Computed values

According to DFT-LDA, orthorhombic MgSnO₂ in Pmm2 (remark: doubtful: it includes the strain energy of another functional's geometry) has a formation enthalpy of -1.8 eV/atom.
At the HSE06@PBE level, rhombohedral Zn₂SnGeO₆ in R3 (+3% biaxial strain in the (10-10) plane) shows a calculated smallest valence-to-conduction band gap at the same k-point of 2.436 eV.
At the MACE-MPA-0+D3(BJ) (machine-learned potential) level, GaAl3N4 in Pm shows a mean atomic volume of 11 A^3/atom.
At the GFN1-xTB (tight binding) level, HfTi6N7 in I4/mmm shows a polycrystalline shear modulus in the Voigt-Reuss-Hill approximation of 110.2 GPa, a polycrystalline Young's modulus (Hill) of 284.6 GPa, a single-crystal elastic constant C11 of 390.6 GPa, a single-crystal elastic constant C12 of 155.5 GPa, a single-crystal elastic constant C13 of 144.8 GPa and a single-crystal elastic constant C33 of 373.5 GPa.
At the HSE level, ScGa2AlO6 in R3 shows a calculated smallest valence-to-conduction band gap at the same k-point of 5.194 eV.
At the GGA-PBE level, trigonal ordered Ga₀.₅Al₀.₅N in P3m1 (-1.5% uniaxial strain along [1-100]) shows a lowest zone-centre optic mode frequency (negative when imaginary) of 177.2 cm⁻¹.
At the GGA-PBEsol level, monoclinic CdHg₄ZnS₆ in Cm shows a mean atomic volume of 24 A^3/atom.
According to GLLB-SC, orthorhombic Zr₃SiO₈ in Pmmm has a calculated band gap of 3.8 eV.
At the GGA-PBE level, orthorhombic InCu₃O₂ in Cmme (remark: doubtful: it includes the strain energy of another functional's geometry) shows a formation enthalpy of -0.4 eV/atom.
At the DFT-LDA level, CaCo2O4 in Cmcm (-2.25% biaxial strain in the (001) plane, other dimensions held) (remark: doubtful) shows a strain energy of 14.81 meV/atom.
According to PBE+D3(BJ), CdI2-type stannic selenide (+1% uniaxial strain along [1-100]) has a lowest zone-centre optic mode frequency (negative when imaginary) of 124.5 cm⁻¹.
At the GGA-PBE level, a 2D form of HfZrS₂Se₂ shows an electron affinity χ of 5.3 eV.
At the GW (G0W0@PBE) level, tetragonal BST 50/50 in P4mm shows a calculated band gap of 3.3 eV. In experiments on BaSrTi2O6 (alloy, Pm-3m), the band gap is 3.46 eV (film, optical absorption edge).
At the GGA-PBEsol level, orthorhombic dizinc stannate in Pbam (-0.5% biaxial strain in the (001) plane) shows a mean atomic volume of 12 A^3/atom.
At the GGA-PBE level, a 2D form of FeCoTe₂ (+2.25% biaxial strain in its plane) (remark: doubtful) shows a DOS within ~0.2 eV of EF of 0.577 states/eV per atom.
According to GGA-PBEsol, HfTaN2 in Amm2 has a mean atomic volume of 11 A^3/atom.
According to GGA-PBE, TiMo3N4 in P-6m2 (+1.5% biaxial strain in the (0001) plane) has an a-axis lattice constant of 2.899 Å, a length of lattice vector c of 11.24 Å, a calculated density of 7.946 g/cm³, a mean nearest-neighbour (NN) spacing of 2.164 Å, a shortest Ti–X distance (X in the first shell) of 2.174 Å and a largest Ti–ligand distance in the first coordination shell of 2.174 Å.
At the GFN1-xTB (tight binding) level, zinc-blende Si₀.₅Sn₀.₅ shows a ΔE (vs. R3m phase) of 92.12 meV/atom.
According to Tersoff (force field), hexagonal ordered Ge₀.₇₅Si₀.₂₅ in P6₃mc has a mean atomic volume of 22 A^3/atom.
At the GGA-PBE level, trigonal Sc₂InN₃ in P3̄m1 (at 3 GPa) shows a mean atomic volume of 12 A^3/atom.
At the rigid-ion Morse (force field) level, Ge3SiO8 in R-3 (+1.6% uniaxial strain along [1-100]) shows a mean atomic volume of 9 A^3/atom.
At the DFT-LDA level, cubic zinc thioindate in Fd3̄m (+1.6% uniaxial strain along [111]) shows a mean atomic volume of 21 A^3/atom. In experiments on unstrained ZnIn2S4 (Fd-3m), the volume is 21.21 Å³/atom (diffraction).
According to SevenNet-0 (machine-learned potential), rhombohedral GeSiCSn in R3m (remark: doubtful: it includes the strain energy of another functional's geometry) has a formation enthalpy of 0.3 eV/atom.
According to LDA (VWN), HfSiC2 in R3m (remark: doubtful) has a direction-averaged hole mass mh (harmonic mean) of 1.175 m_0.
According to r²SCAN, rhombohedral TiNbRu₄Al₂ in R3̄m (-1% biaxial strain in the (0001) plane) has a strain perpendicular to the (0001) plane of 0.885 %.
According to DFT-LDA, monoclinic PdNiGe₂ in P2₁/m has a DOS within ~0.2 eV of EF of 0.331 states/eV per atom.
According to r²SCAN, rhombohedral HfWCSn in R3m has a DOS within ~0.2 eV of EF of 0.480 states/eV per atom and a ⟨vF⟩ of 5.042 10⁵ m/s.
According to GFN1-xTB (tight binding), 4H-carborundum (+0.8% biaxial strain in the (11-20) plane) has a calculated smallest valence-to-conduction band gap at the same k-point of 3.074 eV. When unstrained SiC (3C, F-43m) is measured, the smallest direct gap is 6.0 eV (298 K).
According to PET-OMAD-S (machine-learned potential), monoclinic Ge₂Bi₂Te₅ in Cm has a formation enthalpy of -0.1 eV/atom. In the lab, Ge2Bi2Te5 (P-3m1) shows a formation enthalpy of -210 kJ/mol (powder, 298 K, EMF of concentration cells).
According to MACE-MPA-0 (machine-learned potential), cubic Ba₂ZrHfO₆ in Fm3̄m has a longitudinal sound velocity vl (polycrystalline) of 6.266 km/s, a polycrystalline transverse sound velocity of 3.601 km/s and a Debye temperature (elastic) of 481.2 K.
According to PET-OMat-S (machine-learned potential), orthorhombic RuCoNi₃Al₅ in Amm2 (-3% uniaxial strain along [010]) has a mean atomic volume of 12 A^3/atom.
At the GGA-PBE level, MnNbP2 in P-3m1 shows a calculated density of 6.035 g/cm³, a mean nearest-neighbour (NN) spacing of 2.395 Å, an a-axis lattice constant of 3.315 Å, a length of lattice vector c of 6.064 Å and a ⟨d⟩ from the P site to its 6 NNs of 2.445 Å.